DFT results

## Al4TeSeS2, ultrathin sheet
PBE+D3(BJ) results
remark: doubtful
ionization potential (IP): 5.2 eV

## monoclinic sodium hydroxide
DFT (PBE) results
computed band gap: 2.9 eV

## α-AuO2F6, P = 2 GPa
DFT (LDA) results
computed band gap: 0.0 eV

## rock-salt SnTe (space group Fm-3m), -1% biaxial strain in the (110) plane
hybrid DFT (HSE06) results
computed band gap: 0.0 eV
measured: unstrained SnTe (rock salt, Fm-3m): band gap = 0.18 eV